DFT results

HSE06 predicts that Na2O2 [Immm, orthorhombic] has a volume of 13.1 Å³ per atom. Experimentally, Na2O2 (P-62m) has a volume of 12.48 Å³/atom (diffraction).
RPBE gives the (100) surface of PrNi2Bi2 [P4/nmm] (slab: large) an adsorption energy of H by RPBE of -0.609 eV.
r²SCAN gives a (10-12)-oriented surface of ScPtSn [P-62c, hexagonal] a surface energy of 1.22 J/m².
r²SCAN predicts that Ca2La2MgTi3O12 [P1, triclinic] has a bulk modulus of 159 GPa.
r2SCAN+rVV10 gives Ba2WO5 [Pnma, orthorhombic] a shear modulus of 52 GPa and a Young's modulus of 132 GPa.
r²SCAN gives O_i in Ti5O2 [C2/c, monoclinic] a binding energy of one added O atom of 5.30 eV, a volume that one added O atom takes up of 1.3 Å³ and a change of the cell's net moment with one O atom added of 0.00 μB.
r²SCAN gives a (1 0 1)-oriented surface of CsNa3Li12Si4O16 [I4/m, tetragonal] (remark: may be polar) a surface energy of 0.80 J/m².
r²SCAN gives Y3Co2Ge4 [C2/m, monoclinic] a largest atomic moment of 1.21 μB, a magnetisation of 0.00 T, a size of the spin polarisation at Fermi level of 0.00 % and a lead of parallel spins over the best other order of -20 meV per magnetic atom.